Calculated properties

With EAM (force field), we obtain for B33 CuZr (biaxially strained by +3% in the (100) plane) (remark: doubtful: it relaxed to a cell whose proportions differ from the given one's by over 8%) a V/N of 18.8 A^3/atom.
Calculations on CuZnO2 (space group P3m1) with RPBE (remark: without LO-TO splitting) yield a highest Γ-point phonon frequency of 442 cm⁻¹.
With rev-vdW-DF2, we obtain for Li2Au (space group R3m) an electronic density of states near the Fermi level (within about 0.2 eV) of 0.349 states/eV per atom and an avg. Fermi velocity vF of 8.743 10⁵ m/s.
Calculations on CaLaAl8 (space group Cmmm) with PBE+U yield an electronic density of states near the Fermi level (within about 0.2 eV) of 0.475 states/eV per atom.
Calculations on VNbC2 (space group Fd-3m) with PET-OMAD-S (machine-learned potential) yield a ΔHf of -0.53 eV/atom.
Calculations on ordered CdS0.5Se0.5 (space group R3m) (+1.5% (0001) biaxial strain, out-of-plane dimension fixed) with vdW-DF yield a hole effective mass (harmonic mean over directions) of 0.342 m0, an energy difference ΔE with respect to the unstrained lattice of 3.979 meV/atom and a direction-averaged in-plane stress σip (positive for tension) of 1.382 GPa.
With SevenNet-0 (machine-learned potential), we obtain for FePt2Ni9 (space group Cmmm) a bulk modulus K of 210 GPa.
Calculations on ZrSSe (space group Cm) with DFT (PBE) (remark: doubtful: it includes the strain energy of another functional's geometry) yield a ΔHf of -1.45 eV/atom.
Calculations on MgTi2O4 (space group Fd-3m) (under 5 GPa) with GFN1-xTB (tight binding) yield a V/N of 8.9 A^3/atom.
With PET-OMat-S (machine-learned potential), we obtain for half-Heusler VFeSb a ΔHf of -0.20 eV/atom.
With r2SCAN+rVV10, we obtain for ordered SnS0.5Se1.5 (space group C2/m) (remark: doubtful) a hole effective mass (harmonic mean over directions) of 0.786 m0.
With PET-OMat-S (machine-learned potential), we obtain for Ga3PAsSb (space group Imm2) (lattice parameters set to In3PAsSb values) (remark: without LO-TO splitting) a highest Γ-point phonon frequency of 246 cm⁻¹.
Calculations on anatase-type SnO2 (-4.5% (100) biaxial strain, out-of-plane dimension fixed) with PET-OMAD-S (machine-learned potential) yield an energy difference ΔE with respect to the unstrained lattice of 70.37 meV/atom and a direction-averaged in-plane stress σip (positive for tension) of -20.39 GPa.
With Stillinger-Weber (force field), we obtain for ordered Hg0.5Zn0.5Se (space group P6_3mc) a Hill-averaged shear modulus GH of 22.50 GPa, a VRH-averaged elastic modulus E of 59.88 GPa, a single-crystal elastic constant C11 of 100.4 GPa, a single-crystal elastic constant C12 of 47.19 GPa, a single-crystal elastic constant C13 of 38.57 GPa and a single-crystal elastic constant C33 of 84.48 GPa.
With PW91, we obtain for HgZn2Sn3P6 (space group P-4m2) (biaxially strained by -1% in the (110) plane) an energy difference ΔE with respect to the unstrained lattice of 1.440 meV/atom and a direction-averaged in-plane stress σip (positive for tension) of -0.952 GPa.
With MACE-MPA-0 (machine-learned potential), we obtain for ordered Ge0.5Si0.5O2 (space group Cmmm) a bulk modulus K of 246 GPa.
Calculations on TeSe (space group P6_3mc) with optB88-vdW (remark: doubtful: it includes the strain energy of another functional's geometry) yield a total-energy difference E − E_C2 of 371.4 meV/atom.
Calculations on chalcopyrite CdGeAs2 (biaxially strained by -0.75% in the (001) plane) with r2SCAN meta-GGA yield a strain component in the direction normal to (001) of 0.893 %.
When MnTiO3 (R3c) is measured, the ordered moment is 3.9 μB (for Mn, 2 K, neutron diffraction). Calculations on MnTiO3 (space group R3c) with mBJ yield a maximum local spin moment of 4.374 Bohr magnetons.
With PBE+D3(BJ), we obtain for I-AuBr (space group I41/amd) (+2% biaxial strain in the (110) plane) (remark: without LO-TO splitting) a highest Γ-point phonon frequency of 234 cm⁻¹.
With PET-OMat-S (machine-learned potential), we obtain for Pb3C2Ge (space group Imm2) a bulk modulus K of 60 GPa.
Calculations on Ti7NbC4 (space group R3m) (-1.2% biaxial strain in the (10-10) plane) with GFN1-xTB (tight binding) yield a V/N of 11.8 A^3/atom.
Calculations on LuNbO4 (space group P-4m2) with DFT (PBEsol) (remark: doubtful) yield a calculated band gap of 1.73 eV.
Calculations on ordered GeTe0.5Se0.5 (space group Pmc2_1) (biaxially strained by +2.4% in the (001) plane) with rVV10 yield a unit-cell edge length a of 4.233 Å, a b lattice parameter of 4.655 Å, a unit-cell parameter c of 11.61 Å, a mass density of 5.106 g/cc, a mean distance to the closest neighbouring atom of 2.673 Å and a smallest first-neighbour distance of germanium of 2.579 Å.
Calculations on Cu4In3GaO8 (space group P2/m) (at 12 GPa) with DFT (PBEsol) (remark: doubtful) yield a hole effective mass (harmonic mean over directions) of 2.679 m0.
With PET-OMat-S (machine-learned potential), we obtain for TaWRu2Co2 (space group Imm2) a minimum optical phonon frequency ω_min at the Γ point (imaginary modes negative) of -99.45 cm⁻¹.
Calculations on NiAl7 (space group P-6m2) (biaxially strained by +2.25% in the (0001) plane) with DFT (PBE) yield an electronic density of states near the Fermi level (within about 0.2 eV) of 0.383 states/eV per atom.
With DFT (PBE), we obtain for Hf2CrMoN4 (space group P4mm) (remark: not the ground state) an electronic density of states near the Fermi level (within about 0.2 eV) of 0.469 states/eV per atom, a spin polarization near the Fermi level of 4.99 % and a maximum local spin moment of 2.710 Bohr magnetons.
Calculations on ordered Cs0.5Rb0.5Cl (space group P-3m1) (+3% (0001) biaxial strain, out-of-plane dimension fixed) with vdW-DF-cx yield an energy difference ΔE with respect to the unstrained lattice of 6.981 meV/atom and a direction-averaged in-plane stress σip (positive for tension) of 0.919 GPa.
Calculations on HgBa2MnO4 (space group P4/mmm) with RPBE+U yield a magnetic moment per atom of 0.37 μ_B/atom.
With DFT (PBEsol), we obtain for SnPb2S3 (space group Immm) a maximum distance from Pb to its first-shell neighbors of 2.964 Å.
With DFT (PBE), we obtain for ordered Sn0.125Si0.375Ge0.5 (space group P-4m2) ([001] axis strained uniaxially by +1.6%) a V/N of 23.9 A^3/atom.